Simulation summary

[PBEsol+U] EuHCl (P4/nmm), +0.5% uniaxial strain along [110]: largest atomic spin magnetic moment = 6.777 Bohr magnetons
[PBEsol] ZnSiO3 (Amm2): bulk modulus B = 109 GPa [observed: ZnSiO3 (ilmenite): bulk modulus = 216 GPa (K' assumed 4, static compression XRD)]
[PBEsol] Hf4B2GeZn (P-6m2): heat of formation = -0.4 eV/atom
[r2SCAN] LaNiRuGe2 (I-4m2): mean atomic volume = 18 Å^3/atom
[rVV10] n-butane (C4H10), -1.2% (001) biaxial strain: calculated band gap E_g = 6.9 eV
[r2SCAN] MgS (P3m1): mean atomic volume = 23 Å^3/atom [observed: MgS (Fm-3m): volume = 17.61 Å³/atom (diffraction)]
[rigid-ion Morse (force field)] BaZr4O9 (Pmmn): bulk modulus B = 128 GPa
[HSE06+BSE] KSc2NbO6 (C2/m): lowest direct exciton binding energy = 0.711 eV, first bright exciton energy E_X = 4.205 eV, refractive index at 589 nm including excitonic effects = 2.188
[BLYP] Ca2HfO4 (I4/mmm) (remark: without LO-TO splitting): top zone-centre optical mode = 624 1/cm
[EAM (force field)] bcc Ta, +1% (111) biaxial strain: strain energy = 3.758 meV per atom, average of the two in-plane principal stresses (tension taken as positive) = 3.443 GPa
[PBEsol] CuAu2In2 (P-3m1): heat of formation = -0.1 eV/atom
[r2SCAN] Pd7PbAs2 (I4/mmm): heat of formation = -0.4 eV/atom